Calculated properties

We ran LDA on NaLi$_{2}$As [Fm$\bar{3}$m] and found that its volume is 15.4 Å³/atom.
When AgCoGdB$_{2}$ [I$\bar{4}$m2] (pressure: 12 GPa) is calculated with PBEsol, the volume is 11.8 Å³/atom.
We ran PBEsol on Lu$_{2}$Si$_{2}$O$_{7}$ [Fd$\bar{3}$m] (-1% [110] uniaxial strain) and found that its volume is 9.8 Å³/atom. Measurements on unstrained Lu2Si2O7 (C2/m) find a volume of 12.51 Å³/atom (293 K, diffraction).
We ran LDA on ZnMgO$_{2}$ [P4/mmm] and found that its volume is 9.2 Å³/atom.
When PbCdSSe [R3m] is calculated with vdW-DF-C09, the volume is 24.3 Å³/atom.
When Sn$_{3}$CuO$_{4}$ [P4mm] (biaxially strained by -1.6% in the (001) plane) is calculated with PBE+D3(BJ), the volume is 16.1 Å³/atom.
When Mo4Ag [Fmmm] (+3% uniaxial strain along [010]) is calculated with EAM (force field), the volume is 16.4 Å³/atom.
When GaAl [R-3m] is calculated with PBEsol, the volume is 16.9 Å³/atom.